Computed values

Q: What does HISS give for tetragonal MnPbSeTe (No. 99) (remark: not the ground state)?
A: The largest spin moment on one atom is 4.641 μB.

Task: estimate the r2SCAN result for Sr2CrNbO6 (C2/m) (at 6 GPa) (remark: not the ground state).
Answer: largest spin moment on one atom 2.450 μB

Q: What does r²SCAN+D3(BJ) give for Rb2VF4 (I4/mmm) (+0.5% biaxial strain in the (001) plane)?
A: The largest spin moment on one atom is 2.410 μB, the energy relative to the unstrained cell is 0.335 meV/atom and the mean in-plane stress, positive in tension is 0.634 GPa.

Q: What does HSE06 give for LiLu2RuO6 (P21/c)?
A: The largest spin moment on one atom is 1.837 μB.

Q: What does HSE06 give for MnZnSe2 (P-4m2)?
A: The largest spin moment on one atom is 4.350 μB.

Task: estimate the LDA result for orthorhombic GeCu2O4 (No. 70) (under biaxial strain of +1% in the (110) plane).
Answer: largest spin moment on one atom 0.000 μB
Measurements on GeCu2O4 (I41/amd) find an ordered moment of 0.89 μB (for Cu, roughly, at 2 K, by neutron diffraction, on a powder).

Q: What does SOGGA11 give for tetragonal CaMo2O4 (No. 141) (uniaxial strain ∥ [100]: +3.6%, transverse dimensions constant)?
A: The largest spin moment on one atom is 1.309 μB, the energy relative to the unstrained cell is 13.57 meV/atom and the uniaxial stress, positive in tension is 10.96 GPa.

Q: What does HSEsol give for cubic Cs2SrMnBr6 (No. 225)?
A: The largest spin moment on one atom is 4.631 μB.

Q: What does PBEsol give for rhombohedral CsOsF6 (No. 148) (+1.5% strain applied along the [1-100] axis)?
A: The largest spin moment on one atom is 1.588 μB.

Task: estimate the HSE06 result for CaReF6 (R-3) (+2% biaxial strain in the (11-20) plane).
Answer: largest spin moment on one atom 1.812 μB, energy relative to the unstrained cell 2.485 meV/atom and mean in-plane stress, positive in tension 1.446 GPa

Task: estimate the PBEsol+SOC result for Ce3Tl3Se2STe3 (Cm).
Answer: largest spin moment on one atom 0.876 μB and largest orbital moment on one atom, in size 0.794 μB

Task: estimate the r²SCAN-L result for Ni2PdO4 (Cmmm).
Answer: largest spin moment on one atom 1.508 μB

Q: What does r²SCAN+rVV10 give for cubic Ba2FeTaO6 (No. 225) (keeping the Ba2AlTaO6 lattice)?
A: The largest spin moment on one atom is 4.059 μB.

Q: What does optB88-vdW+U give for Ca2CoZnO2Se2 (P3m1) (remark: not the ground state)?
A: The largest spin moment on one atom is 2.527 μB.

Q: What does r2SCAN give for orthorhombic MgMn2Se2Te (No. 44) (keeping the MgZn2Se2Te lattice)?
A: The largest spin moment on one atom is 4.448 μB.

Q: What does r²SCAN-L give for orthorhombic CuSiO3 (No. 51) (under biaxial strain of +0.5% in the (001) plane) (remark: not the ground state)?
A: The largest spin moment on one atom is 0.668 μB.